compound & symmetry & case & theory & remark & result & measured \\
\hline
MgGeN2 & P3m1, no. 156 & - & rMS-RPBEl & - & calculated band gap 0.27 eV & MgGeN2 (Pna21): band gap = 4.28 eV (film, optical transmittance) \\
Ga2PN & P4/mmm & -2.4% biaxial strain in the (001) plane & HSE & without LO-TO splitting & highest zone-center phonon frequency 400 cm⁻¹ & - \\
Na2Au2Ba2Te3Se & P1, no. 1 & - & r²SCAN & - & formation energy -1.25 eV per atom & - \\
Y2CuNi & P4/mmm, no. 123 & - & r²SCAN & - & volume 20.0 Å³ per atom & - \\
CaLa2AlO & P4/mmm, no. 123 & - & GGA-PBEsol & - & formation energy -1.34 eV per atom & - \\
BeZn4S4Te & R3m & -1.2% uniaxial strain along [11-20] & HSE & - & calculated band gap 1.06 eV & - \\
MgHg5Se4Te2 & P3m1 & - & SG4 & - & lowest optical phonon at the zone centre (negative if imaginary) 15.50 cm⁻¹ & - \\
Mg5Sc3 & I4/mmm, no. 139 & - & PET-OMAD-S (machine-learned potential) & - & elastic constant C44 46.24 GPa; Poisson's ratio (Hill average) 0.324; longitudinal speed of sound in a polycrystal 5.313 km/s; transverse speed of sound in a polycrystal 2.709 km/s; elastic Debye temperature 320.4 K & - \\